DFT results

Task: estimate the DFT (r2SCAN) result for Zr₄Ta₄SiGe₃ (Pm, monoclinic) (lattice parameters set to Zr₄Mo₄SiGe₃ values).
Answer: bulk modulus 208 GPa

Task: estimate the DFT (r2SCAN) result for ZnP2 (R3m).
Answer: lattice constant a 3.326 Å, lattice parameter c 14.91 Å, crystal density 4.440 g/cc, average nearest-neighbour interatomic distance 2.427 Å, distance from zinc to the closest atom in its first coordination shell 2.601 Å and distance from zinc to the furthest atom in its first coordination sphere 2.686 Å
In the lab, ZnP2 (phase not stated) shows a density of 3.51 g/cm³.

Task: estimate the hybrid DFT (HSE06) result for InMnGaBr₆ (P312, trigonal).
Answer: highest spin moment of any atom 4.532 Bohr magnetons

Q: What does HSEsol give for HfS₂ (hafnium(IV) sulfide) (Pa-3, cubic) (remark: doubtful: it includes the strain energy of another functional's geometry)?
A: The E − E(Fd-3m) is 278.2 meV per atom.

Q: What does DFT-PBEsol give for Mn₂NiMoO₆ (R3, rhombohedral) (at 6 gigapascals) (remark: doubtful)?
A: The DOS near EF (about ±0.2 eV) is 0.524 states/eV per atom, the spin polarisation in the vicinity of the Fermi level is 43.64 % and the highest spin moment of any atom is 2.980 Bohr magnetons.

Q: What does DFT (r2SCAN) give for WGe4C5 (R3m)?
A: The volume per atom is 12.2 Å3/atom.

Q: What does DFT (r2SCAN) give for ScPb2TaO6 (P4/mmm) (at 8 GPa) (remark: doubtful)?
A: The orientationally averaged effective hole mass (harmonic average) is 0.493 m0.

Q: What does DFT-PBEsol give for Pb2Cd2STe3 (C2/m)?
A: The volume per atom is 27.9 Å3/atom.

Q: What does DFT-PBEsol give for CaIrFeP₂ (I-4m2, tetragonal) (remark: without LO-TO splitting)?
A: The ω_max(Γ) is 420 1/cm.

Q: What does MACE-MPA-0 (machine-learned potential) give for D03 Fe₃Ge (uniaxially strained by +1.5% along [111])?
A: The volume per atom is 12.1 Å3/atom.
Experiment gives unstrained Fe3Ge (P63/mmc) a volume of 12.21 Å³/atom (diffraction).

Task: estimate the PET-OMAD-S (machine-learned potential) result for CsCl-type iron monosilicide (uniaxially strained by -1% along [001]).
Answer: strain energy 0.874 meV per atom and σ_uniaxial (tensile > 0) -2.826 GPa

Task: estimate the PBEsol+DMFT result for Hf2NbMn3 (R-3m).
Answer: highest long-lived on-site d-electron moment in the paramagnetic (PM) phase 1.127 Bohr magnetons, instantaneous d-shell moment (maximum over sites) 2.350 Bohr magnetons and ratio of the quasiparticle effective mass to the band mass 2.249

Task: estimate the rev-vdW-DF2 result for ZrTi2S3Se3 (Cm) (on the lattice of Hf2ZrS3Se3) (remark: doubtful: the gap is so narrow that the bands may be crossed or inverted).
Answer: theoretical smallest direct gap 0.160 eV

Q: What does MS-PBEl give for Ti₃MoGe₂ (P-3m1, trigonal) (remark: doubtful: it includes the strain energy of another functional's geometry)?
A: The formation energy per atom is -0.54 eV atom⁻¹.

Q: What does DFT (r2SCAN) give for In2BiS4 (Imma) (+4.5% uniaxial strain along [010])?
A: The distance from sulfur to the furthest atom in its first coordination sphere is 2.839 Å and the mean transverse strain ε_trans is -2.112 %.

Task: estimate the DFT-PBEsol result for KTaF₆ (potassium hexafluorotantalate(V)) (P4₂/mcm, tetragonal).
Answer: formation energy per atom -3.27 eV atom⁻¹